Calculated properties

When ordered Cd$_{0.2}$Zn$_{0.8}$O (I$\bar{4}$m2, No. 119) is calculated with PET-OMat-S (machine-learned potential), the bulk modulus B is 120 GPa.
We ran GGA-PBE on ZB gallium arsenide and found that its E$_{form}$ is -0.37 eV atom⁻¹. As measured, GaAs (F-43m) has a formation enthalpy of -71 kJ/mol, or -0.368 eV/atom (298 K).
We ran GGA-PBE on Co$_{3}$LaAs$_{3}$ (P6$_{3}$/mmc, No. 194) and found that its lattice parameter a is 4.042 angstrom and its c-axis lattice parameter is 18.20 angstrom.
When Ga2AlAs3 (P3m1) is calculated with GGA-PBE, the calculated bandgap energy is 0.52 eV.
We ran GGA-PBE on CaGa2Sb2 (R-3m) and found that its mean atomic volume is 28.8 Å3/atom.
We ran WC on NiPtFe$_{2}$ (Pmmm, No. 47) and found that its magnetic moment per atom is 1.58 Bohr magnetons per atom.
We ran PET-OMAD-S (machine-learned potential) on GeBi$_{2}$Se$_{2}$Te$_{2}$ (I$\bar{4}$m2, No. 119) and found that its E$_{form}$ is -0.13 eV atom⁻¹.
We ran GGA-PBE on Na2PdC2 (P-3m1) (-1% biaxial strain in the (0001) plane) and found that its mean atomic volume is 18.1 Å3/atom.
When Nb$_{2}$HfCN$_{2}$ (P3m1, No. 156) (under biaxial strain of -2% in the (11$\bar{2}$0) plane) is calculated with GGA-PBEsol, the mean atomic volume is 10.7 Å3/atom.
We ran GGA-PBE on α-NaOH (Cmcm) (-1.5% uniaxial strain along [100], other dimensions held) and found that its strain energy per atom is 0.639 meV atom⁻¹ and its uniaxial stress (tension positive) is -1.229 GPa.
When beta-indium monoselenide is calculated with HSE, the calculated bandgap energy is 1.13 eV. In the lab, InSe (P63/mmc) shows a band gap of 1.34 eV (as the energy of the lowest free exciton, at 17 K, by optical absorption, on a single crystal).
We ran r²SCAN on Re$_{2}$W (Fmmm, No. 69) and found that its calculated bandgap energy is 0.00 eV.
We ran GGA-PBE on ordered Hf$_{0.25}$Zr$_{0.75}$O$_{2}$ (I$\bar{4}$2m, No. 121) and found that its average electron effective mass is 0.85 m_0.
We ran GGA-PBEsol on ordered PdNiSi$_{0.5}$Ge$_{1.5}$ (Pm, No. 6) (under biaxial strain of +2% in the (001) plane) and found that its D(E) averaged from about 0.2 eV below to about 0.2 eV above E$_{F}$ is 0.306 states/eV per atom, its strain energy per atom is 6.294 meV atom⁻¹ and its average in-plane normal stress (+ tensile, − compressive) is 3.577 GPa.
When RuHfBa$_{2}$O$_{6}$ (Fm$\bar{3}$m, No. 225) is calculated with MACE-MPA-0 (machine-learned potential), the mean atomic volume is 14.1 Å3/atom.
When h-BN (P63/mmc) (-2% uniaxial strain along [1-100]) is calculated with GLLB-SC, the calculated bandgap energy is 6.40 eV. Experiment gives unstrained BN (hexagonal, P63/mmc) a band gap of 5.9 eV (direct).